Simulation summary

According to HSE06, CuLaSi in P6$_3$/mmc has a mean atomic volume of 21.6 Å3/atom. In the lab, it shows a volume of 21.41 Å³/atom (diffraction).
According to r2SCAN, BiSbV2O8 in P2 (+1.5% biaxial strain in the (100) plane) has a mean atomic volume of 16.6 Å3/atom.
At the r2SCAN level, BiSbSc$_2$ in P6$_3$/mmc (ε$_{biax}$ = +1.5% in the (0001) plane) shows a mean atomic volume of 27.0 Å3/atom.
According to HSE06, Si$_3$Sn in Cm (ε$_{biax}$ = +1.5% in the (001) plane) has a mean atomic volume of 23.8 Å3/atom.
According to rVV10, HgCP2 in P21/c has a mean atomic volume of 23.6 Å3/atom.
At the PBEsol level, AsCl$_2$IZn$_3$ in Pm shows a mean atomic volume of 26.7 Å3/atom.
At the HSE06 level, HfPtRh in P6$_3$/mmc shows a mean atomic volume of 16.2 Å3/atom.
According to PBEsol, Ba$_4$O$_{12}$PbZr$_3$ in Im$\bar{3}$m (+1.6% [111] uniaxial strain) has a mean atomic volume of 14.9 Å3/atom.
At the PET-OMat-S (machine-learned potential) level, Y3PS2 in P-3m1 shows a mean atomic volume of 21.7 Å3/atom.
At the r2SCAN level, TeSe2 in P41212 shows a mean atomic volume of 31.9 Å3/atom.
At the r2SCAN level, AuBaGe in P$\bar{6}$m2 shows a mean atomic volume of 28.2 Å3/atom.
At the HSE06+D3(BJ) level, Hf$_3$S$_8$W in P$\bar{6}$m2 shows a mean atomic volume of 19.9 Å3/atom.
According to r2SCAN, BaCa$_2$O$_8$Ta$_2$ in R3m has a mean atomic volume of 15.7 Å3/atom.
According to MACE-MPA-0 (machine-learned potential), Bi2In2SO5 in P1 has a mean atomic volume of 16.8 Å3/atom.
At the r2SCAN level, As$_2$Rh$_2$SSe in P2$_1$ shows a mean atomic volume of 17.0 Å3/atom.
At the rigid-ion Morse (force field) level, O$_7$Sc$_2$Sn$_2$ in C2/m shows a mean atomic volume of 14.3 Å3/atom.
At the r2SCAN level, CN$_2$Ta$_3$Ti$_3$ in P3m1 shows a mean atomic volume of 13.0 Å3/atom.
According to rVV10, BaISe in Immm has a mean atomic volume of 40.9 Å3/atom.
At the PBEsol level, CNNb$_2$W$_2$ in I$\bar{4}$m2 shows a mean atomic volume of 12.6 Å3/atom.
According to HSE06, AlCu$_3$ in R$\bar{3}$m has a mean atomic volume of 12.8 Å3/atom.
At the PET-OMat-S (machine-learned potential) level, As$_2$SiSr in I$\bar{4}$2d shows a mean atomic volume of 26.0 Å3/atom.
According to PBEsol, Pb2HgSn3S6 in C2/m has a mean atomic volume of 24.3 Å3/atom.
At the r2SCAN level, Mn2Au3Cu in P4/mmm shows a mean atomic volume of 15.8 Å3/atom.
At the PBEsol level, Ag2Pb2Se3 in C2/m shows a mean atomic volume of 24.8 Å3/atom.